Formula & Space group & Case & Theory & Remark & V/N [Å³ per atom] & measured \\
\hline
triclinic C4H8N2O2Se & P-1 & - & r2SCAN+D3(BJ)-ATM & - & 9.7 & - \\
trigonal Mg4Nb2O9 & P3 & - & r2SCAN & - & 10.9 & Mg4Nb2O9 (P-3c1): volume = 10.79 Å³/atom (diffraction) \\
monoclinic CoFe3Mn2 & C2/m & ε_biax = -1.6% in the (001) plane & CHGNet 0.3.0 (machine-learned potential) & - & 10.4 & - \\
tetragonal CClP & I4mm & at 1.5 GPa & r2SCAN+D3(BJ) & - & 26.4 & - \\
NpIr2 & Fd-3m & - & PBEsol & - & 17.2 & volume = 17.46 Å³/atom (diffraction) \\
monoclinic OS2Y2 & P21/c & - & HSE06 & - & 19.1 & volume = 19.20 Å³/atom (293 K, diffraction) \\
orthorhombic F3NaNb & Imma & - & r2SCAN & doubtful: the cells may be in different spin or electronic states, so their differences needn't come from the stated change & 12.5 & - \\
Ca2RuO4 & Cmce & at 4 GPa & PBEsol & doubtful & 11.9 & Ca2RuO4 (Pbca) at ambient pressure: volume = 12.69 Å³/atom (diffraction) \\